Ga2AlP2Sb (space group P3m1) by DFT-PBE -> bulk modulus K 64 GPa
luzonite-type In0.75Ga0.25As (space group P-43m, No. 215) by DFT-PBE -> bulk modulus K 51 GPa
ordered Si0.5Sn0.5 (space group R-3m, No. 166) by DFT-r2SCAN -> bulk modulus K 56 GPa
NiAgAl2 intermetallic (space group R-3m, No. 166) by MACE-MPA-0 (machine-learned potential) -> bulk modulus K 101 GPa
Re2AuGa intermetallic (space group P4/mmm, No. 123) by PET-OMat-S (machine-learned potential) -> bulk modulus K 227 GPa
ordered AlP0.25As0.75 (space group Amm2, No. 38) by SevenNet-0 (machine-learned potential) -> bulk modulus K 77 GPa
zirconium oxide ZrO2 (space group Pnma, No. 62) by PET-OMAD-S (machine-learned potential) -> bulk modulus K 116 GPa [measured: ZrO2 (phase not stated): bulk modulus = 212 GPa]
ordered HfS1.75Se0.25 (space group R3m, No. 160) by PET-OMAD-S (machine-learned potential) -> bulk modulus K 44 GPa
scandium copper gallium oxide ScCu2GaO4 (space group P-3m1, No. 164) by MACE-MPA-0 (machine-learned potential) -> bulk modulus K 131 GPa
body-centered cubic Nb by DFT-PBEsol -> bulk modulus K 180 GPa [measured: bulk modulus = 173.03 GPa (low-temperature limit)]
GeSi11 (space group Cm, No. 8) by PET-MAD-S 1.6 (machine-learned potential) -> bulk modulus K 86 GPa
ordered InSb0.5As0.5 (space group P-4m2, No. 115) by DFT-PBEsol -> bulk modulus K 49 GPa
MgHgS2 (space group R3m) by MACE-MPA-0 (machine-learned potential) -> bulk modulus K 53 GPa
cobalt nickel boride CoNi2B3 (space group Amm2, No. 38) by SevenNet-l3i5 (machine-learned potential) -> bulk modulus K 275 GPa
cadmium gallium nitride Cd3GaN (space group Pm-3m, No. 221) by PET-OMat-S (machine-learned potential) -> bulk modulus K 64 GPa
cubic CeO2 by vdW-DF-cx+U -> bulk modulus K 197 GPa [measured: bulk modulus = 202 GPa (cubic fluorite, high-pressure powder XRD)]
CaSrSn2O6 (space group P4/mmm) by DFT-PBEsol -> bulk modulus K 159 GPa
ZnSe (space group F-43m), on the lattice of ZnS by PET-OMAD-S (machine-learned potential) -> bulk modulus K 123 GPa [measured: unstrained ZnSe (zincblende, F-43m): bulk modulus = 62 GPa (ultrasonic)]
Na2YTe2F (space group Cmmm, No. 65) by SevenNet-0 (machine-learned potential) -> bulk modulus K 30 GPa
LaIn3B4O12 (space group R32) by SevenNet-l3i5 (machine-learned potential) -> bulk modulus K 140 GPa
HfSiC2 (space group R3m) by PET-OMAD-S (machine-learned potential) (remark: doubtful: the cell is unstable against strain in DFT) -> bulk modulus K 166 GPa
ordered Sn0.2Ge0.2Si0.6 (space group Cm, No. 8) by PET-OMat-S (machine-learned potential) -> bulk modulus K 66 GPa
RhCo intermetallic (space group P-6m2, No. 187) by PET-OMat-S (machine-learned potential) -> bulk modulus K 141 GPa
α-cristobalite SiO2 by MACE-MPA-0 (machine-learned potential) -> bulk modulus K 17 GPa [measured: bulk modulus = 11.5 GPa (single crystal, X-ray diffraction under pressure)]
alpha′-Ag3In (space group Pm-3m, No. 221) by WC -> bulk modulus K 104 GPa
ordered ZnSn0.5Ge0.5O3 (space group R3, No. 146) by rigid-ion Morse (force field) -> bulk modulus K 210 GPa
tin antimonide SnSb (space group Fm-3m, No. 225), using the SnAs cell parameters by DFT-PBE -> bulk modulus K 120 GPa
ZrSSe (space group P3m1) by rev-vdW-DF2 -> bulk modulus K 35 GPa
yttrium niobium oxide YNbO4 (space group Cmmm, No. 65) by PET-OMat-S (machine-learned potential) -> bulk modulus K 165 GPa
h-WO3 (space group P6/mmm, No. 191) by PET-OMAD-S (machine-learned potential) -> bulk modulus K 177 GPa [measured: WO3 (P21/c): bulk modulus = 27 GPa]
ordered HgSe0.25Te0.75 (space group R3m, No. 160) by Stillinger-Weber (force field) -> bulk modulus K 44 GPa
ordered Zr0.5Ti2.5CN (space group C2, No. 5) by GFN1-xTB (tight binding) -> bulk modulus K 204 GPa